Simulation summary

SrCeHf2O7 in Imma was studied in HSE06 hybrid DFT, where its theoretical least direct gap equals 2.74 eV and its theoretical band gap with spin-orbit coupling equals 2.55 eV. SrTa2O6 in P-31m was studied in r2SCANh, where its theoretical least direct gap equals 5.85 eV, its theoretical band gap with spin-orbit coupling equals 5.81 eV, its density equals 7.01 g/cm³ and its energy above competing phases equals 35 meV/atom. Measurements on SrTa2O6 (orthorhombic, Pnma) find a band gap of 4.4 eV. Within HSE06 hybrid DFT, NaLi2PO4 in Pmn21 is found to have a theoretical least direct gap of 7.42 eV. Within r2SCAN+U, Sr2WO5 in Pna21 is found to have a theoretical least direct gap of 3.58 eV. Experimentally, it has a band gap of 4.0 eV (powder, UV-vis diffuse reflectance). CsVN2 in C2/c was studied in HSE06 hybrid DFT, where its theoretical least direct gap equals 1.93 eV. Os3Ge4As3 in Im-3m was studied in HSE06 hybrid DFT, where its theoretical least direct gap equals 1.48 eV. Within HSE06 hybrid DFT, CuAlSi2P4 in I-42m is found to have a theoretical least direct gap of 1.28 eV, a density of 3.04 g/cm³ and an energy above competing phases of 37 meV/atom. Mg2Zn3(Br3)2(OH)8 in P-1 was studied in HSE06 hybrid DFT, where its theoretical least direct gap equals 2.39 eV and its theoretical band gap with spin-orbit coupling equals 2.33 eV.